Simulation summary

HSE06 gives BeAl2TiO6 (Pnma) a computed electronic band gap of 5.2 eV. r2SCAN gives W4FeB4 (Amm2) a computed electronic band gap of 0.0 eV. HSE06 predicts that MgNb6O16 (Pm) has a computed electronic band gap of 3.1 eV. HSE06 gives SnI2 (tin(II) iodide) (P4_2/mnm) a computed electronic band gap of 1.6 eV. In experiments on SnI2 (C2/m), the band gap is 2.4 eV. r2SCAN predicts that fluorite-type cobalt disilicide has a computed electronic band gap of 0.0 eV. HSE06 predicts that ThZr3O8 (P-42m) has a computed electronic band gap of 5.1 eV. HSE06 predicts that ErBiO4 (P2/c) (remark: 4f levels left out) has a computed electronic band gap of 2.1 eV. HSE06 gives AgMg2ScS4 (Cmmm) a computed electronic band gap of 2.7 eV. HSE06+D3 predicts that RaGeAs2 (P21/c) has a computed electronic band gap of 1.0 eV. HSE06 predicts that BiInGe2Te6 (R3) has a computed electronic band gap of 1.3 eV. r2SCAN gives Lu4Cu3ZnSn4 (P-43m) a computed electronic band gap of 0.0 eV. r2SCAN+U gives Mg2TiTaO6 (P1) a computed electronic band gap of 1.5 eV. r2SCAN predicts that Ba5Hg2C (I4/mmm) has a computed electronic band gap of 0.0 eV. HSE06 gives MgInTeI (R3m) a computed electronic band gap of 2.0 eV. HSE06 predicts that Pb2Te7O16 (C2) has a computed electronic band gap of 3.8 eV. r2SCAN gives Cd3Zn5Br16 (C2) a computed electronic band gap of 3.5 eV. PBEsol predicts that Ti6Os5Cd (P4/mmm) has a computed electronic band gap of 0.0 eV. DD-r2SCANH with spin-orbit coupling gives InGaSe3 (R3m) a computed electronic band gap of 1.3 eV. HSE06 gives PbSn2O6 (Pbcn) a computed electronic band gap of 1.9 eV. HSE06 predicts that KInAs4 (Fdd2) has a computed electronic band gap of 0.8 eV. HSE06+D3 predicts that GaH2P3O10·2H2O (P2/c) has a computed electronic band gap of 7.5 eV. HSE06 predicts that Rb2SnTe3 (P-1) has a computed electronic band gap of 1.9 eV. PBEsol predicts that LiAuGe (P6_3/mmc) has a computed electronic band gap of 0.0 eV. G0W0 with spin-orbit coupling predicts that In3AlP4 (P-43m) has a computed electronic band gap of 2.1 eV. Experiment gives In3AlP4 (alloy, P63mc) a band gap of 2.05 eV (nanostructure, 300 K, cathodoluminescence).